Tl6SI4 (P4/mnc): theory against experiment

### Band gap
| source | value | notes |
|---|---|---|
| G0W0 with spin-orbit coupling | 2.36 eV | calculated |
| TASK, on the r2SCAN+rVV10 structure | 2.97 eV | calculated |
| DFT (PBE) | 1.83 eV | calculated |
| r2SCAN+D3 | 1.86 eV | calculated |
| LAK | 2.22 eV | calculated |
| r2SCAN meta-GGA | 1.98 eV | calculated |
| PBE0 | 2.97 eV | calculated |
| rVV10 | 1.41 eV | calculated |
| DD-r2SCANH with spin-orbit coupling, on the r2SCAN+rVV10 structure | 2.18 eV | calculated |
| G0W0 from PBE, on the r2SCAN+rVV10 structure | 2.41 eV | calculated |
| DFT (PBEsol) | 1.33 eV | calculated |
| mBJ, on the r2SCAN+rVV10 structure | 2.13 eV | calculated |
| HSE06 hybrid DFT | 2.34 eV | calculated |
| DFT-LDA | 1.07 eV | calculated |
| lab | 2.04 eV | - |
| lab | 2.1 eV | - |

### Formation energy
| source | value | notes |
|---|---|---|
| r2SCAN meta-GGA | -0.686 eV/atom | calculated |
| DFT-LDA | -0.492 eV/atom | calculated |
| revPBE+D3 | -0.582 eV/atom | calculated |
| OFR2 | -0.607 eV/atom | calculated |
| vdW-DF3-opt2 | -0.573 eV/atom | calculated |
| MS2 | -0.513 eV/atom | calculated |
| rev-vdW-DF2 | -0.582 eV/atom | calculated |
| HSE06 hybrid DFT | -0.658 eV/atom | calculated |
| r2SCAN+D4 | -0.681 eV/atom | calculated |
| PBE0 | -0.671 eV/atom | calculated |
| DFT (PBE) | -0.597 eV/atom | calculated |
| revTPSS | -0.546 eV/atom | calculated |
| r2SCAN+rVV10 | -0.652 eV/atom | calculated |
| DFT (PBEsol) | -0.523 eV/atom | calculated |
| lab | -595.1 kJ/mol, or -0.5607 eV/atom | formation enthalpy, 298 K, EMF |
| lab | -595 kJ/mol, or -0.561 eV per atom | formation enthalpy, at 298 K, by electromotive force measurements |